Calculated properties

PBE gives a (0001) film of Ru (about 11 Å thick, with Pt for the outermost Ru) a density of states within about 0.2 eV of the Fermi level of 0.860 states/eV per atom.
PBEsol gives GeSnC2 [R3m] a density of states within about 0.2 eV of the Fermi level of 0.062 states/eV per atom.
PBE gives a (001)-oriented surface of monoclinic aluminum niobate (18.5 Å slab) an electron affinity of 3.6 eV.
HSE06 gives the neutral point defect v$_{O}$ in cuprous oxide [P4$_2$/nnm, no. 134] (+0.8% biaxial strain in the (001) plane, 24-atom supercell) a calculated widest gap near the Fermi level of 2.169 eV and a calculated gap between filled and empty levels of 2.169 eV. In experiments on undoped Cu2O (Pn-3m), the band gap is 2.2 eV (0 K).
rev-vdW-DF2 gives a sheet of GeSb2Se2Te2 [R3m] (1 layer) a calculated band gap of 0.7 eV.
r²SCAN predicts that BaLi2GeS4 [I-42m] has a volume of 23 Å³ per atom.
PBEsol predicts that low cristobalite (silica) has a lattice constant a of 5.045 Å. In the lab, it shows a = 4.97, c = 6.92 Å (α cristobalite).
r²SCAN gives BiCuSeO [P4/nmm, no. 129] a lattice constant a of 3.921 Å and a lattice constant c of 9.028 Å. In the lab, it shows a = 3.928, c = 8.931 Å (tetragonal layered, LaFeAsO-type, 298 K, powder XRD).
PBE predicts that a (0001) film of Ga2O3 (about 9 Å thick) has a lattice constant a of 5.063 Å, a mean distance to the nearest neighbour of 1.897 Å and a height between the outermost atoms of 6.949 Å.
PBEsol predicts that Cd4S2SeTe [Cm] has a hole mass (harmonic mean over directions) of 0.200 m_e, a shear modulus (Hill average) of 15.07 GPa, a Young's modulus (Hill average) of 41.23 GPa, a Poisson's ratio (Hill average) of 0.368 and a longitudinal speed of sound in a polycrystal of 3.661 km/s.
MACE-MPA-0 (machine-learned potential) predicts that ordered Sn$_{0.2}$Si$_{0.8}$C [R3m, no. 160] has a bulk modulus of 190 GPa.
r²SCAN+rVV10 gives a (010)-oriented surface of ordered Mg$_{0.5}$Zn$_{0.5}$O [Pmc2$_1$, no. 26] (11.2 Å slab) an ionization potential of 5.2 eV.
r²SCAN predicts that a (11$\bar{2}$0)-oriented surface of ordered Mg$_{0.25}$Zn$_{0.75}$O [R$\bar{3}$m, no. 166] (4.6 Å slab) (remark: doubtful: it includes the strain energy of another functional's geometry) has a surface energy of 2.1 J/m².
HSE06@PBE gives a (11$\bar{2}$0)-oriented surface of Cd$_2$PI [P3m1, no. 156] (8.7 Å slab) a calculated band gap of 2.1 eV.
SevenNet-l3i5 (machine-learned potential) gives a (11$\bar{2}$0)-oriented surface of Hf$_2$N$_2$S [P6$_3$/mmc, no. 194] (7.1 Å slab) a surface energy of 1.2 J/m².
PBE gives a (001)-oriented surface of RuNi$_2$Si$_6$ [Immm, no. 71] (5.8 Å slab) a mean distance to the nearest neighbour of 2.332 Å, a distance between the film's outermost nuclei of 3.865 Å and a shortest distance between two atoms of 2.318 Å.